DFT results

| compound | symmetry | system | method | remark | result | experimental value |
|---|---|---|---|---|---|---|
| monoclinic hafnium zirconate(010) slab | Pc, #7 | 5.2-Å-thick slab | HSE06@PBE | - | CBM depth below vacuum 2.7 eV | - |
| monoclinic Mg8S3O5 | C2, #5 | - | MACE-MPA-0 (machine-learned potential) | - | formation energy from the elements -2.1 eV atom⁻¹ | - |
| GeSi2N4 | P21/m | (010) surface, 7.4 Å film | GGA-PBEsol | - | surface energy per unit area 2.6 J m⁻² | - |
| In2SeS | Cm | sheet, 1 layer | MACE-MPA-0+D3(BJ) (machine-learned potential) | - | cleaving energy 0.3 J m⁻² | - |
| monoclinic SnGe2O6 | C2, #5 | - | r²SCAN | - | Hill-averaged shear modulus GH 16.17 GPa; E_VRH 41.46 GPa; Poisson's ratio from the Hill-averaged bulk and shear moduli 0.282; vL (polycrystal) 3.434 km/s; vt (polycrystal) 1.893 km/s; Debye characteristic temperature from elastic data 256.3 K | - |
| orthorhombic Si2GeSn | Pmm2, #25 | neutral Ge vacancy defect, 32-site supercell, all Δμ = 0 relative to the elemental phases | LDA | - | E_form 2.4 eV | - |
| trigonal Re2S3Se | P3m1, #156 | - | LDA | - | mean density of states in a window of roughly ±0.4 eV centred on EF 0.726 states/eV per atom | - |
| delta-Al3Ni2(0001) slab | - | 14.7-Å-thick slab | r²SCAN | doubtful: it includes the strain energy of another functional's geometry | surface energy per unit area 1.9 J m⁻² | - |
| graphite (C) | P63/mmc | sheet, 1 layer | r²SCAN | - | workfunction 4.3 eV | C (graphene, P63/mmc): work function = 4.5 eV (monolayer, UPS) |
| MgZnSn6O8 | - | two-dimensional crystal | GGA-PBE | doubtful: it includes the strain energy of another functional's geometry | mixing energy relative to isostructural MgSn3O4 and ZnSn3O4 sheets 0.542 meV atom⁻¹ | - |
| HfTiSi2 | Pmc21 | (010) surface, 5.1 Å film | RPBE | doubtful: it includes the strain energy of another functional's geometry | surface energy per unit area 2.2 J m⁻² | - |
| hexagonal Ti6AlSiC4 | P-6m2, #187 | neutral C vacancy defect (site 2 of 2), 48-atom host supercell | GGA-PBEsol | - | mean density of states in a window of roughly ±0.4 eV centred on EF 0.361 states/eV per atom | - |
| hexagonal La2O2S | P-3m1 | neutral H interstitial, 30-atom cell, from the pure elements | GGA-PBEsol | - | E_form 1.8 eV | - |
| trigonal sodium thiochromite | P-3m1, #164 | - | MACE-MPA-0 (machine-learned potential) | - | average volume per atom 18 Å³ per atom | NaCrS2 (R-3m): volume = 17.67 Å³/atom (4 K, diffraction) |
| PtSTe | P3m1 | (11-20) surface, 5.8 Å film | GGA-PBEsol | doubtful | mean density of states in a window of roughly ±0.2 eV centred on EF 0.287 states/eV per atom | - |
| rutile-type iridium(IV) oxide | - | neutral interstitial O, 24-atom host supercell | SCAN | - | mean density of states in a window of roughly ±0.4 eV centred on EF 0.449 states/eV per atom | - |